crystal, symmetry, experiment, functional, remark, calculated bandgap energy [eV]
BiZn(OH)Te2·3H2O, "Cm, No. 8", -, HSE06, -, 1.7
Bi1 Cl1 Hg1 O2, "Pnma, No. 62", -, r²SCAN+rVV10, -, 1.8
F2 Li1 Nb1 O2, "Pc, No. 7", -, r²SCANh, -, 4.6
half-Heusler TaPtGa, -, -, HSE06, -, 1.6
2H-MoTe2, P63/mmc, band gap 0.83 eV (2H hexagonal), G0W0 with spin-orbit coupling, -, 1.1
hafnium rhodium oxide Hf3RhO, "Cmcm, No. 63", -, PBEsol, -, 0.0
silver cadmium oxide Ag2CdO4, "I4_1/amd, No. 141", -, HSE06, -, 2.0
hexagonal ErInO3, -, -, HSE06, 4f levels left out, 3.5